Calculated properties

Crystal, Space group, Theory, Result, observed
cubic BaZrO₃, -, hybrid DFT (HSE06), computed smallest direct gap 4.97 eV, "smallest direct gap = 4.86 eV (cubic perovskite, UV-visible transmittance)"
Hg₃O₂Cl₂, "P2₁/c, #14", hybrid DFT (HSE06), computed smallest direct gap 1.34 eV, -
Rb₂Cd₂O₃, "C2/m, #12", hybrid DFT (HSE06), computed smallest direct gap 2.15 eV, -
LiBC, "P6₃/mmc, #194", hybrid DFT (HSE06), computed smallest direct gap 1.95 eV, -
InSnF3, P-1, hybrid DFT (HSE06), computed smallest direct gap 3.15 eV, -
NaAlH₄, "I4₁/a, #88", hybrid DFT (HSE06), computed smallest direct gap 5.99 eV, -
BeGa2O4, P21/m, hybrid DFT (HSE06), computed smallest direct gap 4.84 eV, -
Ba₅Nb₂O₁₀, "P1, #1", hybrid DFT (HSE06), computed smallest direct gap 4.28 eV, -
TlBi₂CuS₄, "Cm, #8", DFT (r2SCAN), computed smallest direct gap 0.65 eV, -
BaPTe3, P21/c, hybrid DFT (HSE06), computed smallest direct gap 1.92 eV, -
Cu₃TaTeSe₂S, "Cm, #8", hybrid DFT (HSE06), computed smallest direct gap 2.75 eV, -
K3LaV2O8, C2/m, hybrid DFT (HSE06), computed smallest direct gap 5.07 eV, -
calcite-type AlBO₃, "R3̄c, #167", r2SCAN+rVV10, computed smallest direct gap 6.92 eV, -
Ca3Sb2, Pnma, hybrid DFT (HSE06), computed smallest direct gap 1.32 eV, -
Hg₃PCl₃, "R3̄m, #166", hybrid DFT (HSE06), computed smallest direct gap 2.79 eV, -
Ga₂S₃, "Cmc2₁, #36", hybrid DFT (HSE06), computed smallest direct gap 2.72 eV, Ga2S3 (Cc): band gap = 3.2 eV
Pb₂PdBr₆, "P2₁/c, #14", hybrid DFT (HSE06), computed smallest direct gap 2.52 eV, -
BaGeCl₄, "P2₁, #4", vdW-DF-cx, computed smallest direct gap 3.67 eV, -
K3OCl, Pnma, hybrid DFT (HSE06), computed smallest direct gap 2.42 eV, -
HfSnO₄, "Pmmm, #47", hybrid DFT (HSE06), computed smallest direct gap 3.87 eV, -
NaC₂O₂, "P2₁/c, #14", hybrid DFT (HSE06), computed smallest direct gap 4.06 eV, -
CaZn₂As₂, "P3̄m1, #164", hybrid DFT (HSE06), computed smallest direct gap 1.32 eV, -
Cs₂LiCoH₆, "P3̄m1, #164", hybrid DFT (HSE06), computed smallest direct gap 4.45 eV, -
Tl2Cu2GeS4, Ibam, HSE06+D3, computed smallest direct gap 1.87 eV; calculated density 6.57 g/cc; energy above the lowest-energy combination of other phases -10 meV per atom, -